Computed values

Formula & Space group & System & Method & Remark & Volume [Å³ per atom] & experiment \\
\hline
Cr4Sc2Ge5 & Ibam & - & PBE & - & 14.8 & - \\
Mo4WSc & C2/m & -2% uniaxial strain along [001] & PET-MAD-S 1.6 (machine-learned potential) & - & 16.2 & - \\
Pd5Fe2 & C2/c & -1.6% uniaxial strain along [010] & PBEsol & - & 13.8 & - \\
In3Rh2Ti3 & P-62m & - & SevenNet-0 (machine-learned potential) & - & 18.0 & - \\
layered perovskite calcium pyroniobate & P2_1 & - & PBEsol & - & 12.6 & volume = 12.75 Å³/atom (diffraction) \\
BaCaTaNbO6 & F-43m & +2% uniaxial strain along [001] & MACE-MPA-0 (machine-learned potential) & - & 13.8 & - \\
OsLaRa2O6 & Fm-3m & +1% biaxial strain in the (001) plane & r2SCAN & - & 16.6 & - \\
ZnMnLa2As2S2 & P-4m2 & - & PBEsol & - & 22.0 & - \\
PdO2F & C2221 & -1.5% biaxial strain in the (010) plane & r2SCAN+SOC & - & 11.2 & - \\
AuFr4Br3 & Cmmm & - & PET-MAD-S 1.6+D3(BJ) (machine-learned potential) & doubtful: it relaxed to a cell whose proportions differ from the given one's by over 8% & 48.0 & - \\
chalcopyrite-type zinc tin phosphide & - & - & PET-OMAD-S (machine-learned potential) & - & 22.3 & - \\
Ga2Hf3 & P4/mbm & - & HSE03 & - & 19.4 & - \\
C10H8As3O6V & C2 & - & r2SCAN+D3(BJ) & - & 12.9 & - \\
zinc zirconate & I4/mcm & - & HSE06 & - & 12.4 & - \\
Zn4CoY & F-43m & at 2.5 GPa & PET-MAD-S 1.6 (machine-learned potential) & - & 14.9 & - \\
SnBa & P4/mmm & - & PET-OMat-S (machine-learned potential) & - & 38.1 & SnBa (Cmcm): volume = 38.53 Å³/atom (diffraction) \\
Ga3InPSb3 & Pmm2 & - & PBEsol & - & 27.5 & - \\
CdMnS2 & P-4m2 & - & r2SCAN+rVV10 & not the ground state & 20.8 & - \\
Rh2BaO6 & P-31m & - & TM & - & 14.7 & - \\
Ge2HfZrO6 & Pm & - & MS1 & - & 14.3 & - \\
RuCuCo10 & Cm & - & PET-OMat-S (machine-learned potential) & - & 11.2 & - \\
NiTi3S6 & R-3 & - & PET-OMAD-S (machine-learned potential) & - & 16.0 & volume = 16.95 Å³/atom (diffraction) \\
nickel diselenide & C2/m & +3.6% biaxial strain in the (001) plane & PBEsol & - & 17.8 & unstrained NiSe2 (Pa-3): volume = 17.65 Å³/atom (diffraction) \\
Zn3Cd3Se5Te & P3m1 & - & PBEsol & - & 26.2 & - \\
Ta2PtSi2 & Immm & - & r2SCAN & - & 15.1 & - \\
Ag2AsOF5 & Imm2 & +2% biaxial strain in the (001) plane & HSE06 & - & 18.3 & - \\
Rb4ZnCdGeSn & Cm & - & r2SCAN & - & 38.5 & - \\
Co5Ti & Cm & -0.75% biaxial strain in the (010) plane & EAM (force field) & - & 12.1 & - \\
Fe3Al2Sn & P-3m1 & - & PET-OMat-S (machine-learned potential) & - & 13.0 & - \\
carbon dioxide & P4_2/mnm & at 1 GPa & rev-vdW-DF2 & - & 13.0 & CO2 (Pa-3) at ambient pressure: volume = 14.82 Å³/atom (150 K, diffraction) \\
Ga2Al2N3P & Cm & +2% uniaxial strain along [001] & r2SCAN & - & 13.1 & - \\
K4AuI2Cl & Imma & - & PET-OMAD-S (machine-learned potential) & - & 38.1 & - \\